{"compound": "orthorhombic PdCuSn8", "space_group": "C222", "method": "MACE-MPA-0 (machine-learned potential)", "shear modulus (Hill average) [GPa]": 12.29, "Young's modulus (Hill average) [GPa]": 34.13}
{"compound": "hexagonal KPb2PCl2", "space_group": "P-6m2", "system": "at 2 GPa", "method": "PW91", "computed smallest direct gap [eV]": 0.686}
{"compound": "fct iron platinum", "experiment": "ordered moment 2.8 μB (for Fe, by neutron diffraction, on a bulk sample)", "method": "WC", "density of states within about 0.2 eV of the Fermi level [states/eV per atom]": 0.645, "mean Fermi velocity [10⁵ m/s]": 5.168, "spin polarisation near the Fermi level [%]": -35.46, "largest spin moment on one atom [μB]": 2.835}
{"compound": "tetragonal Ti2Ta2Ru5Ni", "space_group": "P4mm", "system": "under uniaxial strain of -1.2% in the [100] direction", "method": "DFT-PBEsol", "volume [Å³ per atom]": 14.2}
{"compound": "rhombohedral ordered Ga0.2Al0.8Sb", "space_group": "R3m", "system": "+0.75% (0001) biaxial strain", "method": "DFT (LDA)", "hole mass (harmonic mean over directions) [m_e]": 0.149, "energy relative to the unstrained cell [meV/atom]": 1.236, "mean in-plane stress, positive in tension [GPa]": 0.920}
{"compound": "arsenic trisulfide", "system": "freestanding sheet", "method": "DFT-PBEsol", "electron affinity [eV]": 3.82}
{"compound": "TiMoAl4", "space_group": "Amm2", "method": "PET-MAD-S 1.6 (machine-learned potential)", "volume [Å³ per atom]": 15.3}
{"compound": "orthorhombic ordered AlP0.75As0.25", "space_group": "Amm2", "system": "under biaxial strain of -3.6% in the (001) plane, other dimensions fixed", "method": "GFN1-xTB (tight binding)", "lowest optical phonon at the zone centre (negative if imaginary) [cm⁻¹]": 50.74}
{"compound": "monoclinic ordered CaSiSe1.5Te1.5", "space_group": "Cm", "method": "vdW-DF-cx", "density of states within about 0.2 eV of the Fermi level [states/eV per atom]": 0.301}
{"compound": "InAlO3", "space_group": "P63/mmc", "system": "on the lattice of LuAlO3", "method": "HSE06@PBE", "computed smallest direct gap [eV]": 4.050}
{"compound": "tin disulfide", "system": "freestanding sheet", "method": "PBEsol0", "electron affinity [eV]": 4.66}
{"compound": "monoclinic ordered PbGeS0.5Se3.5", "space_group": "Cm", "method": "rev-vdW-DF2", "density of states within about 0.4 eV of the Fermi level [states/eV per atom]": 0.340}
{"compound": "ZrSiO4", "space_group": "Pmn21", "experiment": "ZrSiO4 (phase not stated): formation enthalpy -2036 kJ/mol (298 K)", "method": "MACE-MPA-0 (machine-learned potential)", "formation energy [eV per atom]": -2.96}
{"compound": "tetragonal MnCoNi6", "space_group": "P4/mmm", "system": "+1.5% (001) biaxial strain", "method": "DFT-PBE", "density of states within about 0.2 eV of the Fermi level [states/eV per atom]": 1.162, "spin polarisation near the Fermi level [%]": -66.12, "largest spin moment on one atom [μB]": 3.341, "energy relative to the unstrained cell [meV/atom]": 3.759, "mean in-plane stress, positive in tension [GPa]": 3.505}
{"compound": "cubic Sr2HfSiO6", "space_group": "Fm-3m", "method": "DFT-r2SCAN", "lowest optical phonon at the zone centre (negative if imaginary) [cm⁻¹]": 98.11, "mean electronic relative permittivity": 3.932, "long-wavelength refractive index (mean over directions)": 1.983, "birefringence (extraordinary less ordinary index)": 0.000}
{"compound": "TiSiC2", "space_group": "P3m1", "system": "+3% uniaxial strain along [1-100]", "method": "DFT-r2SCAN", "energy relative to the unstrained cell [meV/atom]": 9.743, "uniaxial stress, positive in tension [GPa]": 8.925}
{"compound": "cubic Ti3Fe5", "space_group": "Im-3m", "method": "SevenNet-0 (machine-learned potential)", "volume [Å³ per atom]": 12.6}
{"compound": "wurtzite beryllium oxide", "experiment": "band gap 10.59 eV (wurtzite)", "method": "GW (G0W0@PBEsol)", "computed smallest direct gap [eV]": 10.14}
{"compound": "Ca2RuNbO6", "space_group": "P4/mmm", "system": "at 1.5 GPa", "method": "DFT-PBEsol", "computed band gap [eV]": 0.00}
{"compound": "AlSbO4", "space_group": "P3221", "method": "DFT-PBEsol", "density [g/cm³]": 3.838, "mean distance to the nearest neighbour [Å]": 1.781, "lattice constant a [Å]": 5.192, "lattice constant c [Å]": 11.83, "mean distance from the Sb site to its 4 nearest neighbours [Å]": 1.883}
{"compound": "trigonal ZrTa2Ge3", "space_group": "P-3m1", "method": "DFT-PBE", "remark": "doubtful: it includes the strain energy of another functional's geometry", "formation energy [eV per atom]": -0.17}
{"compound": "Ga7AlP8", "space_group": "P-4m2", "system": "-2.4% biaxial strain in the (001) plane", "method": "r2SCAN+D3(BJ)", "volume [Å³ per atom]": 19.5}
{"compound": "orthorhombic Co7FeNi8", "space_group": "Fmmm", "method": "MEAM (force field)", "shear modulus (Hill average) [GPa]": 93.02, "Young's modulus (Hill average) [GPa]": 242.4, "Poisson's ratio (Hill average)": 0.303, "longitudinal speed of sound in a polycrystal [km/s]": 6.120, "transverse speed of sound in a polycrystal [km/s]": 3.254, "elastic Debye temperature [K]": 485.6}
{"compound": "tetragonal Cs3BrI2", "space_group": "P4/mmm", "system": "+1% (001) biaxial strain", "method": "LAK", "electron effective mass [electron masses]": 0.50}